Simulation summary

The (100) surface of PtNiGe2 in Pmn21 (5.5 Å film) was studied in DFT-PBE, where its work function equals 4.52 eV.

A Sb substitutional on Si (SbSi) in CrSiTe3 in R-3 (1/6 substitution) was studied in rev-vdW-DF2 (remark: doubtful: the moment doesn't fit the electron count, so bands are partly filled on this k-mesh), where its net spin magnetization integrated over the cell equals 17.87 Bohr magnetons and its max. atomic spin moment ms equals 3.044 Bohr magnetons.

Within DFT-PBEsol, a B substitutional on N (BN) (next to 6 Nb) in TaNb3N4 in P-6m2 (1/16 substitution) is found to have a lattice constant a of 2.944 Å, a c-axis length of 11.44 Å, a ⟨d⟩ from the doped site to its 6 NNs of 2.230 Å and a relative change in volume per atom of 0.814 %.

The (10-10) surface plane of bromellite (BeO) (7.0 Å slab) was studied in HSE06@PBE, where its theoretical Eg^dir equals 7.275 eV. Experiment gives bulk BeO (wurtzite, P63mc) a band gap of 10.6 eV.

The (11-20) surface of ScAlN2 in P3m1 (10.0 Å film) was studied in revPBE, where its ionization potential (IP) equals 3.89 eV.

The (0 0 1) surface plane of ScInN2 in I41/amd (6.8 Å slab) was studied in LAK, where its theoretical Eg^dir equals 1.252 eV.

A neutral Se-on-S antisite in W2SSe3 in P3m1 (24-atom cell) was studied in HSE06@PBE, where its theoretical largest spacing between adjacent energy levels near the Fermi level equals 1.265 eV and its theoretical ε(lowest unoccupied) − ε(highest occupied) equals 1.265 eV.

A N substitutional on O (NO) (site 1 of 4) in Ba3ZrSn2O9 in P4/mmm (1/18 substitution) was studied in DFT-PBEsol, where its substitution energy equals 5.04 eV.

The (1 0 0) surface plane of HfZrSi2 in P21/m (10.6 Å slab) was studied in DFT-PBE, where its surface energy equals 1.81 J m-2.

The (0 0 1) surface plane of rock-salt AgCl (10.9 Å slab) was studied in DFT-r2SCAN, where its EA equals 4.00 eV. In the lab, AgCl (Fm-3m) shows an electron affinity of 3 eV.

Within WC, a neutral Rb vacancy (VRb) in orthorhombic perovskite RbNbO3 (30 atoms per supercell) (remark: doubtful) is found to have a net spin magnetization integrated over the cell of 0.114 Bohr magnetons and a max. atomic spin moment ms of 0.014 Bohr magnetons.

Within AM05, the (010) surface of HfWCo2Si2 in Pmc21 (14.1 Å film) is found to have a theoretical energy gap of 0.00 eV.

HfSiC2 in P3m1 was studied in GLLB-SC, where its harmonic average of the effective mass of holes over crystal directions equals 1.136 m0.

Within DFT-PBE, LiNi2Sn in Fm-3m is found to have a volume per atom of 13.6 A^3/atom. When it is measured, the volume is 13.25 Å³/atom (diffraction).

Within DFT-r2SCAN, an As substitutional on Pb (AsPb) (6-fold site) in shandite-type Pd3Pb2S2 (25% As doping) is found to have a theoretical ε(lowest unoccupied) − ε(highest occupied) of 0.000 eV.

Within DFT-PBE, InBNP in R3m is found to have a theoretical energy gap of 0.00 eV.